compound & space group & method & mean atomic volume [Å^3/atom] & measured \\
\hline
orthorhombic MgOY & Cmce & r2SCAN & 21 & - \\
tetragonal LaRuSi₃ & I4mm & r2SCAN & 18 & - \\
cubic ordered SrSe₀.₂₅S₀.₇₅ & Pm-3m & HSE06 & 28 & - \\
Sb4S3 & R-3m & r2SCAN+D4 & 27 & - \\
rhombohedral Ca₂GeRh₃ & R-3m & r2SCAN & 18 & - \\
rhombohedral As₃Sn₄ & R3m & r2SCAN+rVV10 & 26 & As3Sn4 (R-3m): volume = 24.76 Å³/atom (diffraction) \\
orthorhombic Ca₂HfO₄ & Pbam & r2SCAN0 & 13 & - \\
hexagonal InSc₂ & P6₃/mmc & r2SCAN & 23 & - \\
Sb3SiSe6 & R3 & r2SCAN & 33 & - \\
tetragonal BaGa₆Pd & P4/mmm & r2SCAN & 20 & - \\
monoclinic HfSe₄Ta & C2/m & r2SCAN & 25 & - \\
orthorhombic AuO₃Y & Pbcm & r2SCAN & 13 & - \\